DFT results

Crystal & Symmetry & System & Method & Remark & Result & lab value \\
\hline
BaPbZr2O6 & Pmm2 & -0.8% uniaxial strain along [001] & LAK & doubtful & direction-averaged hole mass mh (harmonic mean) 1.711 m₀ & - \\
Sb2Te3 & R-3m & uniaxially strained by +0.75% along [11-20] & DFT (LDA) & - & frequency of the lowest Γ-point optical mode (negative values denote imaginary frequencies) 52.56 1/cm & - \\
HfZrTiN3 & P-6m2 & ε_biax = -1% in the (0001) plane & DFT (LDA) & - & density of states within about 0.4 eV of the Fermi energy 0.309 states/eV per atom & - \\
BiSb & R3m & - & DFT-PBEsol & without LO-TO splitting & top zone-centre optical mode 124 1/cm & - \\
Ga3P2Sb & P3m1 & ε_biax = -1% in the (0001) plane & DFT (r2SCAN) & - & strain energy Es 2.568 meV per atom; mean in-plane stress σ∥ (positive = tensile) -1.720 GPa & - \\
InAl3N4 & Pm & +4.5% biaxial strain in the (001) plane, other dimensions held & DFT-PBE & - & electron effective mass m* 0.20 m₀ & - \\
BaSrTi2O6 & Pm & uniaxially strained by -3% along [100] & DFT-PBE & doubtful & direction-averaged hole mass mh (harmonic mean) 1.323 m₀ & - \\
MnGaGe & P4/nmm & ε_biax = +0.5% in the (100) plane & PET-OMat-S (machine-learned potential) & - & cell volume per atom 15.2 A^3/atom & - \\
Mg6CdFeO8 & P4/mmm & ε_biax = +0.5% in the (001) plane & DFT-PBE & - & a 4.402 Å; unit-cell parameter c 8.619 Å; crystal density 4.395 g/cm3; average distance from each atom to its closest neighbor 2.115 Å; smallest first-neighbour distance of cadmium 2.201 Å; maximum first-shell bond length around cadmium 2.292 Å & - \\
γ-SnF2 & P41212 & -1% biaxial strain in the (001) plane & LAK & - & strain energy Es 0.864 meV per atom; mean in-plane stress σ∥ (positive = tensile) -0.503 GPa & - \\
CuS & P63mc & - & DFT (r2SCAN) & doubtful & unit-cell parameter c 12.26 Å & - \\
Na2PtO2 & Immm & +2.4% (001) biaxial strain, out-of-plane dimension fixed & HSE06@PBE & - & computed energy gap 2.88 eV & - \\
NaCoCl3 & Cmcm & - & MACE-MPA-0 (machine-learned potential) & - & arithmetic mean of the Voigt and Reuss shear moduli 17.98 GPa; VRH-averaged elastic modulus E 46.47 GPa & - \\
PbGa2O4 & Cc & ε_biax = -0.75% in the (001) plane & PET-OMat-S (machine-learned potential) & - & cell volume per atom 15.7 A^3/atom & unstrained PbGa2O4 (P1): volume 15.07 Å³/atom (diffraction) \\
CoNi4Si10 & R-3m & - & DFT (LDA) & - & density of states within about 0.4 eV of the Fermi energy 0.225 states/eV per atom & - \\
rhombohedral perovskite CsGeCl3 & - & +1.5% uniaxial deformation along [1-100], cell otherwise fixed & rSCAN & - & strain energy Es 0.110 meV per atom; uniaxial stress (tension positive) 0.293 GPa & - \\
CeLaH4 & R-3m & - & DFT-PBEsol & - & a 3.875 Å; unit-cell parameter c 19.06 Å; crystal density 5.691 g/cm3; average distance from each atom to its closest neighbor 2.348 Å & - \\
ZrIrSi2 & Pmn21 & - & PET-MAD-S 1.6 (machine-learned potential) & - & enthalpy of formation -0.78 eV per atom & - \\
Sr2TiSnO6 & I4/m & ε_biax = -2.4% in the (001) plane & DFT-PBE & - & strain perpendicular to the (001) plane 1.889 % & - \\
SnWO5 & Pmc21 & - & DFT-PBEsol & - & computed min. direct gap 1.654 eV & - \\
AlB3P4 & P-43m & uniaxially strained by +1.5% along [111] & MS2 & - & computed min. direct gap 1.264 eV & - \\
MnPtNiGe & F-43m & - & MACE-MPA-0 (machine-learned potential) & - & cell volume per atom 14.0 A^3/atom & - \\
HfZrTi2O8 & Pmm2 & 7.5 GPa & MACE-MPA-0+D3(BJ) (machine-learned potential) & - & cell volume per atom 10.1 A^3/atom & - \\
Cd2Zn4S3Te3 & Cm & +3% biaxial strain in the (001) plane, other dimensions held & r2SCAN+D3(BJ)-ATM & doubtful & direction-averaged hole mass mh (harmonic mean) 0.285 m₀ & - \\
Pd2CuSn & Pmm2 & - & MACE-MPA-0 (machine-learned potential) & - & enthalpy of formation -0.35 eV per atom & - \\
CaRu2PAs & I4mm & - & DFT-PBEsol & - & density of states within about 0.2 eV of the Fermi energy 0.294 states/eV per atom & - \\
Sc2In2AlN5 & R3m & ε_biax = -0.8% in the (0001) plane & PET-OMat-S+D3(BJ) (machine-learned potential) & - & cell volume per atom 11.1 A^3/atom & - \\
AgCuPdSn & R3m & 9 GPa & DFT (r2SCAN) & - & density of states within about 0.2 eV of the Fermi energy 0.297 states/eV per atom & - \\
NbMo3C2N2 & Pm & ε_biax = -1.6% in the (010) plane & BLYP & - & cell volume per atom 10.8 A^3/atom & - \\
MnFePtNi & Pmmm & - & SCAN & - & density of states within about 0.2 eV of the Fermi energy 0.541 states/eV per atom; mean Fermi velocity ⟨vF⟩ 4.622 10⁵ m/s; near-EF spin polarization -31.78 %; maximum site-projected spin moment 3.824 μ_B & - \\
La5ScO9 & R3 & - & DFT-PBEsol & doubtful & direction-averaged hole mass mh (harmonic mean) 6.189 m₀ & - \\
CoMnBO4 & P21/c & - & PBE+U & - & a 3.234 Å; cell parameter along the b axis 9.372 Å; unit-cell parameter c 9.850 Å; conventional unit cell angle β 108.4 ° & - \\